Ag1 Al5 (space group #156), gold replacing silver (site 2 of 2), site fraction 1/8 / TM (remark: doubtful: it includes the strain energy of another functional's geometry) / ΔE_sub -0.41 eV
Fe2PtNi (space group I-4m2), (100) surface, 3.7 Å film / GGA-PBEsol / workfunction 4.61 eV
Ba1 Ca1 Se3 Zn1 (space group #63), neutral selenium vacancy defect (6-fold site), supercell size: 36 atoms / r²SCAN / computed widest band gap in the vicinity of the Fermi level 1.941 eV / computed energy of the lowest unoccupied state relative to the highest occupied state 1.941 eV
rhombohedral perovskite LaCuO₃, indium replacing copper, site fraction 1/8 / GGA-PBEsol / electronic DOS in a window of about ±0.4 eV centered on the Fermi energy 0.276 states/eV per atom
perovskite CdSnO₃ / r2SCAN+rVV10 / V/N 12.0 Å^3/atom
ZrSiO4 (space group I41/amd) / WC / computed widest band gap in the vicinity of the Fermi level 4.613 eV / computed energy of the lowest unoccupied state relative to the highest occupied state 4.613 eV [experiment: band gap 7.1 eV (estimate from synchrotron-excited luminescence spectra)]
Al1 Rh3 Zn2 (010) surface (space group #65), 18.9 Å thick / HSE / workfunction 4.82 eV
Ni2 Zr5 (100) surface (space group #15), 7.6 Å thick / GGA-PBEsol / workfunction 3.05 eV
fergusonite LuNbO₄ (space group #15), phosphorus replacing oxygen (4-fold site), x_P = 6.25% / GGA-PBEsol / total magnetic moment per cell 1 Bohr magnetons / highest spin magnetic moment among all atomic sites 0.413 Bohr magnetons
TiPd2Au4 (space group C2/m) / PET-OMAD-S (machine-learned potential) / modulus of rigidity (Hill average) 58.43 GPa / E_VRH 157.8 GPa / Poisson's ratio (Hill) 0.351 / speed of sound (longitudinal, polycrystalline) 4.026 km s⁻¹ / polycrystalline shear wave velocity 1.931 km s⁻¹ / Debye temperature derived from elastic moduli 257.2 K
Bi2 Cs2 Pd1 (space group #15), potassium replacing cesium (18-fold site), site fraction 1/12 / rev-vdW-DF2 / computed widest band gap in the vicinity of the Fermi level 0.514 eV / computed energy of the lowest unoccupied state relative to the highest occupied state 0.514 eV
Co8 Fe3 Ir3 (space group #65) / PBEsol+DMFT / computed E_gap 0.00 eV
Bi1 O5 P1 Pb1 (space group #2) / r²SCAN / V/N 15.3 Å^3/atom
Au1 Sb2 Sn1 (100) surface (space group #65), 11.8 Å thick / HSE (remark: doubtful: it includes the strain energy of another functional's geometry) / surface energy γ 0.20 J/m²
Al1 Ba2 Pt2 (10-10) surface (space group #166), 7.5 Å thick / GGA-PBEsol / surface energy γ 0.78 J/m²
Ca1 O4 Ti2 (space group #63), gadolinium replacing titanium, site fraction 1/12 / HSE / electronic DOS in a window of about ±0.4 eV centered on the Fermi energy 0.000 states/eV per atom / total magnetic moment per cell 6 Bohr magnetons / highest spin magnetic moment among all atomic sites 6.882 Bohr magnetons
Ca1 Pb2 Te3 (010) surface (space group #71), 16.0 Å thick / GGA-PBEsol / EA 3.46 eV
Co1 Pt1 (101) surface (space group #141), 10.0 Å thick / EAM (force field) / surface energy γ 3.04 J/m²
Ag3 Au1 Pt2 (0001) surface (space group #164), 7.1 Å thick / HSE (remark: doubtful) / workfunction 4.80 eV
Al1 Ni1 O4 Sc1 (space group #74), neutral aluminum vacancy defect, supercell size: 28 atoms / HSE (remark: not the ground state; doubtful: the k-mesh, or the interpolation on it, may be too coarse) / computed energy of the lowest unoccupied state relative to the highest occupied state 0.196 eV
Al4 Pt2 Rh1 (0001) surface (space group #166), 13.7 Å thick / r²SCAN (remark: doubtful) / workfunction 4.25 eV
Ba3 Fe2 Mg1 O9 (space group #164), ruthenium replacing iron, site fraction 1/6 / r²SCAN / unit-cell edge length a 5.597 Å / cell length c 6.870 Å / avg. dopant–NN distance (6 neighbors) 1.967 Å / ΔV/V (per-atom volumes) 1.028 %
LaMn12 (space group I4/mmm) / TM (remark: doubtful) / electronic DOS in a window of about ±0.4 eV centered on the Fermi energy 1.147 states/eV per atom / spin polarization near the Fermi level -10.27 % / highest spin magnetic moment among all atomic sites 1.793 Bohr magnetons
Bi1 Fr1 Pb1 (010) surface (space group #44), 14.3 Å thick / HSE / computed lowest direct bandgap 1.101 eV